First-principles data

Compound; Space group; System; observed; Functional; Remark; Result
ordered CuIn0.5Al0.5O2; C2/m; -; -; DFT (PBE); -; formation energy -1.55 eV per atom
Ta2S5; Pmmn; -; -; DFT (PBEsol); without LO-TO splitting; ω_max(Γ) 522 cm-1
Ge2SbScO5; P3m1; -; -; rev-vdW-DF2; -; calculated band gap 0.00 eV
Mg2CrMoO8; Amm2; -; -; DFT-LDA; -; calculated band gap 2.58 eV
SnSb; Pmna; -2% biaxial strain in the (001) plane; unstrained SnSb (Fm-3m): volume 28.79 Å³/atom (diffraction); SevenNet-l3i5 (machine-learned potential); -; atomic volume 28.3 Å^3/atom
RuCoSi4; R-3m; -; -; DFT (PBE); -; formation energy -0.33 eV per atom
InGa2P3; R3; at 1.5 GPa; -; HSE06@PBE; -; calculated direct gap E_g,dir 1.638 eV
Ga3AsSb2; P3m1; -; -; DFT (PBE); -; atomic volume 28.0 Å^3/atom
TaSiC2; P3m1; -; -; DFT (PBE); -; DOS near E_F (about ±0.2 eV) 0.282 states/eV per atom
Sr5W5Si6; Cm; -; -; DFT (PBEsol); -; "density ρ 6.870 g cm⁻³; mean NN distance 2.629 Å; a-axis lattice constant 10.62 Å; b-axis length 13.10 Å; cell parameter along the c axis 7.360 Å; lattice parameter β (conventional cell) 133.9 °"
Al3B5N8; Cm; -2% uniaxial strain along [100]; -; r2SCAN meta-GGA; -; "a-axis lattice constant 9.481 Å; b-axis length 5.540 Å; cell parameter along the c axis 4.823 Å; density ρ 3.442 g cm⁻³; mean NN distance 1.632 Å; shortest B–X distance (X in the first shell) 1.566 Å"
TiF3; Pm-3m; -; TiF3 (R-3c): volume 14.53 Å³/atom (diffraction); DFT (PBE); -; atomic volume 15.4 Å^3/atom
Sc2AlN3; Immm; -; -; MS2; doubtful; electron band mass 0.33 m_0
GeO2; Pa-3; at 12 GPa; GeO2 (rutile-type, P42/mnm) at ambient pressure: highest zone-centre phonon 873 cm⁻¹ (300 K, micro-Raman spectroscopy); DFT (PBEsol); without LO-TO splitting; ω_max(Γ) 729 cm-1
Pb2InVO6; Pmm2; +1% biaxial strain in the (001) plane; -; DFT-LDA; -; "energy relative to the unstrained structure 1.442 meV atom⁻¹; average of the two in-plane principal stresses (tension taken as positive) 1.632 GPa"
MnS; R-3m; -; -; WC+U; -; calculated band gap 2.21 eV
MgVPCl; P4/mmm; on the lattice of MgVPBr; -; DFT (PBEsol); -; calculated band gap 0.00 eV
Mo3ReS5Se3; P3m1; -0.8% biaxial strain in the (0001) plane; -; PBE+D3(BJ); -; atomic volume 17.9 Å^3/atom
Ti3CN2; P-3m1; -; -; DFT-LDA; -; DOS near E_F (about ±0.2 eV) 0.391 states/eV per atom
Ga3Al3Bi2N4; Cm; -; -; DFT (PBE); -; DOS near E_F (about ±0.4 eV) 0.099 states/eV per atom
RuTiO4; Cmmm; -; -; optB88-vdW; -; "DOS near E_F (about ±0.2 eV) 0.594 states/eV per atom; spin polarization near the Fermi level -36.37 %; maximum site-projected spin moment 0.650 Bohr magnetons"
Nb3TaCN3; Pmm2; -; -; r2SCAN meta-GGA; -; atomic volume 10.9 Å^3/atom
InGa2Al3P6; Cm; -1.6% uniaxial strain along [001]; -; DFT (PBEsol); -; electron band mass 0.36 m_0
ordered Si0.5Ge0.5; R-3m; -1% uniaxial strain along [11-20]; -; DFT (PBEsol); -; atomic volume 21.4 Å^3/atom